r²SCAN gives PdAuAl2 in P4/mmm, tetragonal a CIE L* of 83, a CIE 1976 a* coordinate of 0.00, a b* of -1 and a chroma (C*_ab) of 1.
r²SCAN gives NbO2 in P21/c a relative change in magnetic moment per unit volumetric strain, (dM/M)/(dV/V) of 2.70 and an incompressibility K of 228 GPa. As measured, NbO2 (distorted rutile (alpha), I41/a) has a bulk modulus of 230 GPa (powder, equation of state from x-ray diffraction).